1. chalcostibite CuSbS2, -0.5% biaxial strain in the (001) plane: DFT (r2SCAN) a 6.052 Å, lattice parameter b 3.773 Å, c lattice constant 14.62 Å, mass density 4.961 g/cc, mean distance to the closest neighbouring atom 2.324 Å, minimum distance from Cu to its nearest neighbors 2.279 Å [experiment: CuSbS2 (orthorhombic chalcostibite, Pnma): a = 6.021, b = 3.802, c = 14.501 Å (powder XRD, on the paper's own axes); unstrained CuSbS2 (chalcostibite, Pnma): density = 4.95 g/cm³]
2. Al1 Cu1 Te2 (space group I-42d): DFT (r2SCAN) a 6.042 Å, c lattice constant 12.01 Å, mass density 5.239 g/cc, mean distance to the closest neighbouring atom 2.597 Å, mean nearest-neighbour (NN) distance of aluminum for a coordination number of 4 2.640 Å [experiment: a = 5.96, c = 11.78 Å (experimental value quoted from Hahn et al.), density = 5.5 g/cm³ (chalcopyrite)]